Relaxed structures from a DFT study of interstitial Ru in CdS (F-43m)

They can include metastable forms and reference structures, such as a clean host or a free molecule. Learned potentials proposed many of the starting structures, and made any amorphous part.

A periodic cell (Cd27RuS27, charge -1, atomic moments summing to 0.9 μB), relaxed in r2SCAN with forces of up to 0.14 eV/Å left:
55
Lattice="-8.8163 0 8.8163 0 8.8163 8.8163 -8.8163 8.8163 0" pbc="T T T"
Cd -0.211 0.237 0.165
Cd -5.945 6.024 0.241
Cd -2.951 0.164 2.9
Cd -5.877 2.879 3.023
Cd -5.868 8.861 3.003
S -4.363 4.366 4.438
S -7.336 7.309 4.403
S -10.221 10.331 4.385
Cd -8.844 8.773 5.842
Cd -5.851 5.853 5.875
Cd -11.742 11.698 5.925
Cd -6.152 11.725 5.901
Cd -8.512 14.645 6.162
S -13.216 10.092 7.25
S -7.316 4.357 7.332
S -10.275 7.293 7.302
S -4.368 7.325 7.324
S -7.414 10.188 7.389
S -10.196 13.13 7.356
Cd -14.655 11.609 8.685
Cd -11.64 14.695 8.714
Cd -8.77 5.888 8.797
Cd -11.735 8.755 8.819
Cd -5.797 8.836 8.785
Cd -8.837 11.671 8.92
S -13.035 13.029 10.043
S -10.355 4.466 10.206
S -7.246 7.349 10.202
S -4.397 10.404 10.2
S -16.128 10.339 10.338
S -10.355 16.17 10.336
S -10.253 10.141 10.373
S -7.349 13.157 10.36
S -13.144 7.38 10.454
Cd -14.431 14.587 11.398
Cd -8.846 3.022 11.669
Cd -8.832 14.699 11.736
Cd -8.746 8.653 11.829
Cd -11.783 11.672 11.79
Cd -11.633 5.906 11.888
S -16.44 13.696 12.796
S -13.137 16.16 13.082
S -10.201 13.108 13.178
S -7.26 10.129 13.293
S -13.265 10.301 13.32
S -10.181 7.287 13.423
Ru -14.616 14.192 14.119
Cd -11.661 14.643 14.537
Cd -11.725 8.821 14.657
Cd -8.74 11.66 14.678
Cd -14.75 17.229 14.739
S -10.393 10.404 16.165
S -13.35 13.632 16.166
S -16.302 16.355 16.546
Cd -11.908 11.996 17.458

A periodic cell (Cd27RuS27, atomic moments summing to 1.8 μB), relaxed in r2SCAN with forces of up to 0.24 eV/Å left:
55
Lattice="-8.8163 0 8.8163 0 8.8163 8.8163 -8.8163 8.8163 0" pbc="T T T"
Cd -5.908 5.845 0.074
Cd -2.84 0.12 2.829
Cd -0.105 2.851 2.791
Cd -5.857 2.942 2.949
Cd -8.817 5.897 2.93
S -4.398 4.41 4.414
S -7.338 7.341 4.401
S -10.255 10.305 4.436
Cd -11.665 5.983 5.843
Cd -5.798 0.098 5.874
Cd -2.954 2.939 5.883
Cd -8.795 2.974 5.887
Cd -0.187 5.811 5.92
Cd -5.871 5.889 5.88
Cd -8.824 8.785 5.874
Cd -2.947 8.82 5.884
Cd -5.978 11.537 5.867
S -7.329 4.424 7.367
S -4.404 7.345 7.357
S -10.245 7.366 7.41
S -7.388 10.181 7.423
S -13.194 10.326 7.414
S -10.368 13.181 7.438
Cd -8.816 11.745 8.829
Cd -8.764 5.908 8.865
Cd -2.982 5.895 8.869
Cd -11.739 8.837 8.858
Cd -5.863 8.778 8.869
Cd -14.671 11.816 8.861
S -10.322 4.425 10.233
S -16.151 10.254 10.232
S -4.398 10.34 10.231
S -10.238 16.176 10.237
S -13.218 7.335 10.291
S -10.273 10.276 10.347
S -7.361 13.194 10.319
S -7.301 7.337 10.358
S -13.219 13.251 10.359
Cd -14.701 8.807 11.725
Cd -11.75 5.885 11.754
Cd -8.787 8.812 11.795
Cd -11.749 11.772 11.789
Cd -14.589 14.782 11.885
S -16.263 13.192 12.987
S -10.301 7.347 13.241
S -13.228 10.249 13.213
S -7.329 10.308 13.239
S -10.26 13.241 13.228
S -13.067 16.343 13.196
Ru -15.16 14.165 14.766
S -10.289 10.302 16.138
S -13.187 13.352 16.082
S -16.052 16.193 16.112
Cd -8.795 8.816 17.553
Cd -11.787 11.815 17.554

A periodic cell (Cd27RuS27, charge +1, atomic moments summing to 2.7 μB), relaxed in r2SCAN with forces of up to 0.12 eV/Å left:
55
Lattice="-8.8163 0 8.8163 0 8.8163 8.8163 -8.8163 8.8163 0" pbc="T T T"
Cd -5.913 5.904 0.166
Cd -2.827 0.13 2.83
Cd -5.851 2.96 2.933
Cd -5.889 8.802 2.937
Cd -8.844 5.896 2.951
S -4.394 4.41 4.407
S -7.347 7.335 4.403
S -10.225 10.33 4.413
Cd -5.838 0.153 5.846
Cd -11.726 6.019 5.81
Cd -8.805 3.001 5.857
Cd -2.936 2.952 5.868
Cd -5.871 5.885 5.87
Cd -0.205 5.883 5.923
Cd -8.85 8.765 5.858
Cd -2.958 8.794 5.884
Cd -5.993 11.4 5.967
S -7.342 4.428 7.349
S -4.403 7.326 7.359
S -10.291 7.366 7.383
S -13.201 10.331 7.38
S -10.328 13.193 7.415
S -7.451 10.128 7.48
Cd -11.656 2.89 8.793
Cd -5.862 3.003 8.818
Cd -8.787 5.919 8.814
Cd -11.747 8.857 8.833
Cd -5.849 8.748 8.88
Cd -8.845 11.745 8.865
Cd -11.782 14.7 8.863
S -16.122 10.248 10.224
S -4.398 10.336 10.226
S -10.234 16.18 10.232
S -10.283 4.428 10.25
S -7.347 7.337 10.338
S -13.203 7.369 10.307
S -10.32 10.294 10.348
S -13.237 13.241 10.341
S -7.381 13.209 10.321
Cd -8.854 2.863 11.604
Cd -11.755 5.874 11.748
Cd -8.812 8.84 11.765
Cd -11.782 11.78 11.804
Cd -14.596 14.805 11.796
S -16.294 13.318 13.111
S -10.314 7.365 13.206
S -13.244 10.25 13.237
S -7.357 10.334 13.203
S -10.313 13.257 13.24
S -13.133 16.363 13.166
Ru -14.872 14.047 14.8
S -16.055 16.099 16.038
S -10.241 10.258 16.102
S -13.134 13.353 16.224
Cd -8.772 8.802 17.56

A periodic cell (Cd27RuS27, charge +1, atomic moments summing to 2.6 μB), relaxed in r2SCAN:
55
Lattice="-8.8163 0 8.8163 0 8.8163 8.8163 -8.8163 8.8163 0" pbc="T T T"
Cd -2.917 2.921 0.044
Cd -0.069 0.076 0.057
Cd -5.905 5.893 0.112
Cd -2.893 0.084 2.888
Cd -0.054 2.919 2.91
Cd -5.897 8.811 2.95
Cd -5.895 2.964 2.955
Cd -8.826 5.891 2.956
Cd -2.966 5.886 2.956
S -4.422 4.41 4.42
S -7.361 7.346 4.42
S -10.291 10.297 4.441
Cd -5.891 0.143 5.886
Cd -8.826 2.965 5.887
Cd -2.961 2.963 5.891
Cd -11.667 5.898 5.878
Cd -5.89 5.887 5.886
Cd -0.126 5.894 5.898
Cd -8.828 8.81 5.888
Cd -2.961 8.813 5.886
Cd -5.898 11.626 5.887
S -7.359 4.412 7.356
S -4.423 7.346 7.357
S -10.295 7.36 7.378
S -13.221 10.308 7.381
S -7.384 10.263 7.383
S -10.312 13.214 7.379
Cd -5.895 2.966 8.823
Cd -8.822 5.887 8.819
Cd -2.965 5.892 8.822
Cd -11.766 8.835 8.836
Cd -5.892 8.811 8.823
Cd -8.841 11.759 8.835
S -10.301 4.426 10.296
S -13.225 7.357 10.302
S -7.378 7.36 10.293
S -16.162 10.293 10.302
S -10.302 10.288 10.298
S -4.441 10.298 10.287
S -13.225 13.216 10.293
S -7.38 13.214 10.306
S -10.297 16.156 10.293
Cd -5.884 5.897 11.668
Cd -8.842 8.834 11.759
Cd -11.766 11.758 11.759
S -10.311 7.358 13.217
S -13.222 10.263 13.213
S -7.383 10.307 13.215
S -16.178 13.214 13.249
S -10.294 13.215 13.219
S -13.215 16.212 13.215
Ru -14.696 14.734 14.691
S -10.309 10.295 16.153
S -13.251 13.212 16.167
S -16.193 16.195 16.184

A periodic cell (Cd27RuS27, charge -1, atomic moments summing to 1 μB), relaxed in r2SCAN with forces of up to 0.13 eV/Å left:
55
Lattice="-8.8163 0 8.8163 0 8.8163 8.8163 -8.8163 8.8163 0" pbc="T T T"
Cd -2.801 0.188 2.789
Cd -5.869 2.922 2.969
Cd -8.861 5.908 2.966
S -4.418 4.419 4.414
S -7.359 7.359 4.407
S -10.23 10.374 4.402
Cd -11.749 5.97 5.807
Cd -2.986 2.922 5.87
Cd -8.804 2.958 5.868
Cd -5.884 5.904 5.879
Cd -8.868 8.811 5.857
Cd -6.017 11.614 5.974
Cd -8.958 14.616 6.014
S -7.344 4.425 7.349
S -10.296 7.366 7.36
S -4.414 7.361 7.356
S -7.441 10.17 7.441
S -13.232 10.276 7.357
S -10.414 13.148 7.442
Cd -8.807 0.049 8.776
Cd -5.872 2.961 8.816
Cd -11.741 3.074 8.754
Cd -8.8 5.926 8.821
Cd -11.8 8.796 8.837
Cd -2.99 5.902 8.86
Cd -5.857 8.814 8.869
Cd -8.866 11.731 8.859
Cd -6.02 14.619 8.919
S -4.391 10.387 10.212
S -10.246 16.176 10.232
S -10.289 4.472 10.281
S -13.289 7.304 10.283
S -7.337 7.367 10.316
S -16.169 10.309 10.278
S -13.232 13.225 10.312
S -10.342 10.234 10.351
S -7.434 13.155 10.393
Cd -8.795 3.036 11.719
Cd -14.711 8.836 11.735
Cd -11.766 5.916 11.762
Cd -8.83 8.793 11.805
Cd -11.8 11.755 11.797
Cd -14.606 14.802 11.797
S -16.091 13.282 13.127
S -13.033 16.341 13.068
S -7.341 10.275 13.233
S -10.294 13.219 13.223
S -10.296 7.313 13.289
S -13.282 10.276 13.268
Cd -14.604 17.612 14.613
Cd -11.756 8.843 14.704
Ru -15.11 14.303 15.031
S -13.181 13.308 16.059
S -16.104 16.288 16.124
S -10.295 10.324 16.152

A periodic cell (Cd27RuS27, charge -1, atomic moments summing to 1 μB), relaxed in r2SCAN with forces of up to 0.22 eV/Å left:
55
Lattice="-8.8163 0 8.8163 0 8.8163 8.8163 -8.8163 8.8163 0" pbc="T T T"
Cd -2.804 0.154 2.789
Cd -5.841 2.946 2.943
Cd -8.826 5.902 2.928
S -4.395 4.422 4.413
S -7.339 7.343 4.396
S -10.237 10.327 4.425
Cd -5.752 0.088 5.833
Cd -11.691 5.966 5.846
Cd -2.953 2.939 5.876
Cd -8.788 2.973 5.886
Cd -0.171 5.793 5.919
Cd -5.872 5.895 5.882
Cd -8.85 8.77 5.863
Cd -2.948 8.837 5.892
Cd -6.054 11.531 5.91
S -7.324 4.429 7.371
S -4.405 7.35 7.363
S -10.254 7.351 7.412
S -13.192 10.333 7.412
S -10.394 13.18 7.447
S -7.428 10.125 7.46
Cd -11.762 3.056 8.71
Cd -8.834 11.744 8.827
Cd -5.947 14.599 8.828
Cd -8.752 5.918 8.882
Cd -3.001 5.887 8.886
Cd -11.752 8.822 8.857
Cd -5.847 8.779 8.899
Cd -14.673 11.813 8.875
S -10.306 4.439 10.25
S -13.256 7.292 10.246
S -16.164 10.243 10.221
S -4.374 10.372 10.211
S -10.229 16.175 10.216
S -7.38 13.18 10.334
S -7.293 7.344 10.386
S -10.301 10.272 10.359
S -13.239 13.261 10.382
Cd -8.867 2.9 11.627
Cd -11.753 5.907 11.742
Cd -14.695 8.8 11.698
Cd -8.794 8.82 11.806
Cd -11.78 11.769 11.814
Cd -14.598 14.804 11.962
S -16.184 13.157 13.033
S -13.268 10.242 13.233
S -7.314 10.317 13.232
S -10.256 13.236 13.222
S -13.002 16.369 13.159
S -10.305 7.345 13.252
Ru -15.176 14.197 14.856
S -13.202 13.285 16.001
S -10.278 10.307 16.138
S -16.016 16.23 16.065
Cd -8.774 8.783 17.505

A periodic cell (Cd27RuS27, charge +1, atomic moments summing to 2.6 μB), relaxed in r2SCAN:
55
Lattice="-8.8163 0 8.8163 0 8.8163 8.8163 -8.8163 8.8163 0" pbc="T T T"
Cd -0.086 2.924 2.885
Cd -5.716 3.146 2.884
Cd -5.955 8.813 2.882
S -7.381 7.343 4.388
S -10.359 10.293 4.381
S -4.325 4.52 4.461
Cd -8.889 8.812 5.81
Cd -3.038 8.833 5.802
Cd -5.956 11.76 5.804
Cd -2.929 2.97 5.899
Cd -5.906 5.929 5.872
Cd -8.894 3.129 6.04
Cd -14.534 8.8 6.062
S -10.366 7.329 7.264
S -4.419 7.367 7.342
S -7.428 10.285 7.278
S -10.285 13.275 7.344
S -7.321 4.512 7.441
S -13.131 10.35 7.467
Cd -5.954 8.839 8.715
Cd -3.048 11.678 8.722
Cd -5.956 14.678 8.745
Cd -8.956 5.863 8.774
Cd -2.942 5.92 8.816
Cd -11.737 8.782 8.848
Cd -8.821 11.787 8.765
Cd -5.889 2.971 8.855
S -10.395 4.32 10.202
S -13.315 7.329 10.227
S -16.216 10.294 10.245
S -7.455 7.399 10.278
S -10.224 10.286 10.347
S -4.515 10.26 10.258
S -7.377 13.219 10.281
S -13.234 13.275 10.29
S -10.308 16.197 10.283
Ru -9.706 7.924 10.879
Cd -11.81 5.874 11.648
Cd -5.946 5.888 11.735
Cd -2.998 8.839 11.725
Cd -11.811 11.779 11.749
Cd -8.851 14.718 11.733
Cd -8.243 9.487 12.246
S -10.292 7.398 13.127
S -13.297 10.283 13.153
S -16.245 13.216 13.151
S -10.307 13.218 13.202
S -13.304 16.188 13.19
S -6.901 10.758 13.682
Cd -8.835 5.893 14.636
Cd -11.847 14.677 14.618
S -10.331 10.254 16.077
S -13.301 13.198 16.101
S -16.212 16.185 16.113
Cd -8.863 8.841 17.598

A periodic cell (Cd27RuS27, charge +4), relaxed in HSE06:
55
Lattice="-8.8163 0 8.8163 0 8.8163 8.8163 -8.8163 8.8163 0" pbc="T T T"
Cd -0.171 0.169 0.166
Cd -2.755 2.75 0.182
Cd -5.885 5.889 0.326
Cd -2.757 0.18 2.76
Cd -0.191 2.744 2.752
Cd -5.883 2.975 2.975
Cd -8.783 5.867 2.976
Cd -2.982 5.872 2.983
Cd -5.876 8.775 2.984
S -4.413 4.395 4.419
S -7.341 7.324 4.416
S -10.28 10.272 4.465
Cd -5.881 0.348 5.881
Cd -8.785 2.977 5.869
Cd -2.974 2.975 5.89
Cd -11.441 5.889 5.876
Cd -5.878 5.871 5.88
Cd -0.326 5.889 5.884
Cd -8.772 8.771 5.885
Cd -2.986 8.776 5.872
Cd -5.882 11.456 5.879
S -7.339 4.394 7.342
S -4.411 7.324 7.343
S -10.252 7.377 7.397
S -7.381 10.247 7.386
S -13.177 10.305 7.401
S -10.308 13.177 7.39
Cd -5.872 2.977 8.788
Cd -8.773 5.87 8.777
Cd -2.976 5.866 8.785
Cd -11.727 8.833 8.845
Cd -5.879 8.772 8.774
Cd -8.831 11.731 8.832
S -10.287 4.448 10.288
S -13.179 7.38 10.323
S -7.391 7.38 10.254
S -16.115 10.272 10.292
S -10.287 10.287 10.287
S -4.457 10.274 10.283
S -13.19 13.18 10.269
S -7.385 13.175 10.312
S -10.283 16.108 10.287
Cd -5.876 5.89 11.446
Cd -8.844 8.835 11.725
Cd -11.742 11.734 11.74
S -10.319 7.382 13.179
S -13.192 10.252 13.191
S -7.396 10.306 13.176
S -10.266 13.179 13.19
S -15.964 13.43 13.435
S -13.387 16.008 13.392
Ru -14.707 14.771 14.713
S -13.43 13.427 15.967
S -16.021 16.021 16.025
S -10.291 10.274 16.111

A periodic cell (Cd27RuS27, charge +3, net moment 5 μB), relaxed in HSE06 with forces of up to 0.15 eV/Å left:
55
Lattice="-8.8163 0 8.8163 0 8.8163 8.8163 -8.8163 8.8163 0" pbc="T T T"
Cd -0.109 0.11 0.1
Cd -2.878 2.876 0.087
Cd -5.906 5.904 0.27
Cd -2.858 0.111 2.853
Cd -0.099 2.874 2.869
Cd -5.883 2.971 2.969
Cd -8.811 5.898 2.97
Cd -2.977 5.876 2.97
Cd -5.906 8.808 2.972
S -4.425 4.412 4.423
S -7.358 7.345 4.423
S -10.293 10.289 4.441
Cd -5.894 0.271 5.888
Cd -8.812 2.976 5.895
Cd -2.974 2.971 5.88
Cd -11.513 5.904 5.878
Cd -5.89 5.889 5.885
Cd -0.278 5.901 5.896
Cd -8.808 8.803 5.879
Cd -2.978 8.808 5.896
Cd -5.899 11.506 5.888
S -7.357 4.415 7.352
S -4.425 7.345 7.353
S -10.273 7.381 7.391
S -13.208 10.315 7.391
S -7.39 10.26 7.388
S -10.324 13.199 7.388
Cd -5.903 2.975 8.806
Cd -8.808 5.875 8.802
Cd -2.976 5.898 8.806
Cd -11.755 8.844 8.843
Cd -5.882 8.802 8.803
Cd -8.844 11.754 8.839
S -10.301 4.432 10.294
S -13.208 7.382 10.325
S -7.395 7.381 10.268
S -16.159 10.293 10.302
S -10.302 10.296 10.297
S -4.444 10.29 10.289
S -13.213 13.203 10.274
S -7.39 13.199 10.321
S -10.299 16.149 10.296
Cd -5.887 5.901 11.509
Cd -8.848 8.845 11.747
Cd -11.761 11.757 11.754
S -10.329 7.383 13.201
S -13.214 10.266 13.208
S -7.395 10.316 13.202
S -10.279 13.203 13.207
S -16.091 13.316 13.325
S -13.324 16.084 13.32
Ru -14.71 14.693 14.706
S -13.33 13.318 16.085
S -16.097 16.085 16.091
S -10.306 10.294 16.151

A periodic cell (Cd27RuS27, charge +2, net moment 4 μB), relaxed in HSE06 with forces of up to 0.11 eV/Å left:
55
Lattice="-8.8163 0 8.8163 0 8.8163 8.8163 -8.8163 8.8163 0" pbc="T T T"
Cd -2.936 2.916 0.038
Cd -0.109 0.098 0.091
Cd -5.854 5.875 0.195
Cd -2.925 0.041 2.919
Cd -0.087 2.881 2.886
Cd -8.796 5.891 2.947
Cd -5.888 8.807 2.946
Cd -5.873 2.957 2.954
Cd -2.956 5.869 2.954
S -4.408 4.402 4.415
S -7.337 7.339 4.408
S -10.295 10.269 4.431
Cd -5.845 0.208 5.865
Cd -8.801 2.954 5.888
Cd -2.951 2.96 5.877
Cd -11.556 5.879 5.873
Cd -5.878 5.879 5.878
Cd -0.22 5.89 5.882
Cd -8.794 8.802 5.869
Cd -2.952 8.807 5.886
Cd -5.848 11.556 5.881
S -7.338 4.398 7.347
S -4.405 7.335 7.343
S -10.243 7.356 7.373
S -13.19 10.306 7.384
S -7.352 10.254 7.363
S -10.298 13.197 7.377
Cd -5.887 2.955 8.811
Cd -8.794 5.859 8.807
Cd -2.951 5.889 8.805
Cd -11.725 8.822 8.819
Cd -5.866 8.797 8.805
Cd -8.808 11.742 8.82
S -10.299 4.411 10.279
S -7.357 7.349 10.269
S -13.19 7.371 10.309
S -16.162 10.288 10.297
S -10.268 10.278 10.28
S -4.426 10.277 10.291
S -13.191 13.191 10.266
S -7.359 13.202 10.301
S -10.303 16.151 10.306
Cd -5.84 5.891 11.573
Cd -8.811 8.826 11.737
Cd -11.726 11.749 11.742
S -10.307 7.371 13.194
S -13.191 10.254 13.191
S -7.365 10.298 13.206
S -16.113 13.235 13.249
S -10.248 13.195 13.198
S -13.274 16.082 13.309
Ru -14.878 14.694 14.729
S -13.27 13.29 16.084
S -10.309 10.301 16.155
S -16.123 16.161 16.158

A periodic cell (Cd27RuS27, charge +1, net moment 3 μB), relaxed in HSE06 with forces of up to 0.16 eV/Å left:
55
Lattice="-8.8163 0 8.8163 0 8.8163 8.8163 -8.8163 8.8163 0" pbc="T T T"
Cd -0.1 0.052 0.089
Cd -2.953 2.897 0.071
Cd -5.882 5.928 0.129
Cd -0.086 2.892 2.939
Cd -8.803 5.899 2.947
Cd -2.954 5.889 2.947
Cd -5.892 8.833 2.946
Cd -5.884 2.972 2.952
S -4.418 4.424 4.416
S -7.345 7.356 4.413
S -10.33 10.256 4.437
Cd -5.896 0.16 5.891
Cd -8.831 2.954 5.903
Cd -2.957 2.972 5.881
Cd -11.615 5.894 5.882
Cd -5.894 5.89 5.888
Cd -0.14 5.923 5.872
Cd -8.806 8.825 5.88
Cd -2.953 8.833 5.884
Cd -5.868 11.65 5.855
S -4.415 7.354 7.342
S -7.35 10.292 7.348
S -7.361 4.413 7.357
S -10.261 7.374 7.373
S -13.216 10.324 7.374
S -10.292 13.23 7.353
Cd -5.912 2.954 8.825
Cd -8.831 5.87 8.826
Cd -2.954 5.896 8.8
Cd -11.748 8.85 8.815
Cd -5.885 8.822 8.8
Cd -8.816 11.773 8.813
S -10.308 4.403 10.299
S -13.204 7.386 10.306
S -7.375 7.372 10.26
S -16.188 10.293 10.307
S -10.28 10.308 10.278
S -4.44 10.257 10.324
S -13.214 13.216 10.259
S -7.353 13.232 10.289
S -10.333 16.15 10.329
Cd -5.889 5.89 11.614
Cd -8.819 8.85 11.742
Cd -11.749 11.783 11.744
Cd -11.806 17.613 11.799
S -10.31 7.386 13.198
S -13.202 10.281 13.198
S -7.376 10.325 13.212
S -16.161 13.237 13.158
S -10.261 13.218 13.209
S -13.32 16.085 13.317
Ru -14.894 14.551 14.882
S -13.165 13.244 16.149
S -10.314 10.295 16.18
S -16.183 16.261 16.177

A periodic cell (Cd27RuS27, net moment 2 μB), relaxed in HSE06 with forces of up to 0.11 eV/Å left:
55
Lattice="-8.8163 0 8.8163 0 8.8163 8.8163 -8.8163 8.8163 0" pbc="T T T"
Cd -5.869 5.89 0.121
Cd -0.125 2.833 2.772
Cd -2.88 0.08 2.854
Cd -8.82 5.896 2.934
Cd -5.856 2.941 2.955
S -4.392 4.406 4.421
S -7.343 7.345 4.405
S -10.273 10.29 4.419
Cd -5.969 11.541 5.841
Cd -8.795 2.974 5.884
Cd -0.165 5.831 5.92
Cd -5.874 5.887 5.877
Cd -11.677 5.976 5.865
Cd -8.825 8.798 5.872
Cd -2.947 8.819 5.892
Cd -14.625 8.895 5.893
Cd -11.759 11.753 5.888
S -7.328 4.422 7.37
S -4.408 7.341 7.357
S -10.241 7.374 7.403
S -7.378 10.195 7.406
S -13.188 10.318 7.41
S -10.345 13.189 7.426
Cd -8.793 11.76 8.824
Cd -8.768 5.908 8.862
Cd -2.975 5.889 8.857
Cd -11.72 8.847 8.86
Cd -5.867 8.786 8.857
Cd -14.673 11.803 8.856
S -10.335 4.419 10.222
S -16.16 10.246 10.229
S -4.397 10.331 10.24
S -10.252 16.175 10.248
S -7.303 7.344 10.344
S -13.188 7.369 10.329
S -10.251 10.295 10.341
S -13.211 13.242 10.343
S -7.345 13.212 10.32
Cd -14.705 8.821 11.743
Cd -11.736 5.883 11.772
Cd -8.782 8.816 11.791
Cd -11.738 11.777 11.784
Cd -14.608 14.755 11.857
S -16.321 13.2 12.976
S -10.294 7.359 13.249
S -13.211 10.249 13.214
S -7.322 10.303 13.25
S -10.266 13.249 13.238
S -13.107 16.301 13.221
Ru -15.142 14.149 14.66
S -10.286 10.303 16.144
S -13.224 13.397 16.122
S -16.035 16.16 16.139
Cd -8.796 8.794 17.548
Cd -11.81 11.815 17.538

A periodic cell (Cd27RuS27, charge -1, net moment 1 μB), relaxed in HSE06 with forces of up to 0.10 eV/Å left:
55
Lattice="-8.8163 0 8.8163 0 8.8163 8.8163 -8.8163 8.8163 0" pbc="T T T"
Cd -0.184 0.211 0.143
Cd -5.934 6.011 0.21
Cd -2.958 0.147 2.906
Cd -5.878 2.884 3.016
Cd -5.87 8.856 2.997
S -4.366 4.362 4.443
S -7.343 7.31 4.403
S -10.227 10.322 4.378
Cd -8.845 8.774 5.845
Cd -5.854 5.855 5.876
Cd -11.735 11.698 5.926
Cd -6.152 11.721 5.904
Cd -8.523 14.641 6.138
S -7.316 4.352 7.331
S -10.269 7.295 7.301
S -4.369 7.322 7.331
S -13.206 10.104 7.271
S -7.417 10.187 7.387
S -10.195 13.133 7.366
Cd -14.654 11.617 8.699
Cd -11.642 14.691 8.723
Cd -8.768 5.888 8.795
Cd -11.728 8.75 8.823
Cd -5.808 8.834 8.784
Cd -8.832 11.672 8.92
S -13.049 13.046 10.067
S -10.34 4.467 10.216
S -7.246 7.34 10.201
S -4.396 10.393 10.205
S -16.138 10.339 10.337
S -10.346 16.173 10.331
S -13.157 7.377 10.44
S -10.251 10.145 10.367
S -7.346 13.167 10.355
Cd -14.439 14.593 11.426
Cd -8.839 3.022 11.684
Cd -8.833 14.696 11.737
Cd -8.74 8.658 11.817
Cd -11.78 11.674 11.787
Cd -11.644 5.905 11.881
S -16.421 13.688 12.797
S -13.152 16.162 13.098
S -10.216 13.122 13.182
S -7.27 10.143 13.287
S -13.262 10.296 13.308
S -10.189 7.299 13.4
Ru -14.635 14.196 14.143
Cd -11.67 14.661 14.537
Cd -11.728 8.824 14.663
Cd -8.749 11.667 14.675
Cd -14.745 17.256 14.739
S -10.385 10.403 16.177
S -13.329 13.619 16.155
S -16.28 16.329 16.512
Cd -11.9 11.995 17.474

A periodic cell (Cd27RuS27, charge +2, net moment 2 μB), relaxed in HSE06 with forces of up to 0.12 eV/Å left:
55
Lattice="-8.8163 0 8.8163 0 8.8163 8.8163 -8.8163 8.8163 0" pbc="T T T"
Cd -0.058 0.057 0.048
Cd -2.937 2.926 0.045
Cd -5.865 5.949 0.251
Cd -2.685 0.278 2.682
Cd -0.056 2.925 2.929
Cd -5.885 2.989 2.975
Cd -8.786 5.9 2.973
S -4.404 4.444 4.394
S -7.325 7.374 4.394
S -10.292 10.289 4.459
Cd -0.264 5.937 5.848
Cd -5.847 11.542 5.849
Cd -5.932 0.177 5.92
Cd -8.809 2.971 5.895
Cd -2.99 2.987 5.876
Cd -11.582 5.849 5.929
Cd -5.877 5.907 5.87
Cd -8.784 8.797 5.879
S -7.341 4.433 7.338
S -4.398 7.371 7.322
S -10.255 7.375 7.368
S -13.222 10.325 7.362
S -7.357 10.275 7.36
S -10.313 13.219 7.359
Cd -5.903 2.972 8.808
Cd -8.812 5.875 8.809
Cd -2.981 5.896 8.784
Cd -5.881 8.791 8.784
Cd -11.729 8.872 8.79
Cd -8.819 11.773 8.809
S -10.296 4.413 10.289
S -13.174 7.427 10.309
S -7.368 7.37 10.258
S -16.184 10.308 10.294
S -10.276 10.317 10.267
S -4.46 10.289 10.288
S -13.216 13.225 10.259
S -7.364 13.222 10.302
S -10.293 16.134 10.29
Cd -5.931 5.85 11.592
Cd -11.758 5.902 11.743
Cd -14.7 8.86 11.747
Cd -8.802 8.871 11.718
Cd -11.727 11.802 11.724
S -10.319 7.425 13.162
S -13.173 10.286 13.171
S -7.369 10.325 13.21
S -16.171 13.243 13.23
S -10.256 13.226 13.21
S -13.698 15.693 13.704
Cd -11.752 8.855 14.695
Ru -15.037 14.39 15.032
S -10.298 10.31 16.175
S -13.229 13.251 16.163
S -16.187 16.185 16.169

A periodic cell (Cd27RuS27, charge +4, net moment 2 μB), relaxed in HSE06:
55
Lattice="-8.8163 0 8.8163 0 8.8163 8.8163 -8.8163 8.8163 0" pbc="T T T"
Cd -2.842 2.887 0.121
Cd -0.208 0.241 0.228
Cd -5.883 5.9 0.427
Cd -2.706 0.244 2.715
Cd -0.118 2.846 2.819
Cd -5.871 2.948 3.004
Cd -8.787 5.869 3.001
Cd -2.954 5.876 2.998
Cd -5.874 8.801 3.005
S -4.406 4.401 4.422
S -7.34 7.337 4.423
S -10.259 10.296 4.455
Cd -11.468 5.913 5.847
Cd -5.878 0.229 5.854
Cd -8.793 2.959 5.872
Cd -2.98 2.96 5.887
Cd -5.875 5.875 5.878
Cd -0.319 5.882 5.866
Cd -8.776 8.788 5.886
Cd -2.963 8.81 5.883
Cd -5.902 11.476 5.85
S -7.35 4.401 7.325
S -4.405 7.344 7.325
S -10.281 7.389 7.372
S -13.204 10.264 7.36
S -7.381 10.281 7.375
S -10.303 13.177 7.375
Cd -5.883 2.955 8.744
Cd -8.802 5.874 8.751
Cd -2.967 5.886 8.759
Cd -11.739 8.847 8.84
Cd -5.857 8.81 8.753
Cd -8.833 11.748 8.842
S -7.413 7.419 10.185
S -13.191 13.175 10.204
S -10.27 4.465 10.301
S -16.107 10.3 10.314
S -10.295 10.298 10.281
S -4.445 10.292 10.279
S -10.276 16.108 10.29
S -13.159 7.406 10.361
S -7.389 13.157 10.356
Cd -5.914 5.887 11.336
Cd -8.835 8.846 11.705
Cd -11.756 11.764 11.712
S -10.298 7.406 13.19
S -13.18 10.285 13.199
S -7.389 10.273 13.198
S -10.282 13.177 13.197
S -16.004 13.431 13.3
S -13.528 15.821 13.406
Ru -14.684 14.507 14.825
S -15.957 15.891 16.035
S -10.303 10.305 16.146
S -13.287 13.324 16.183
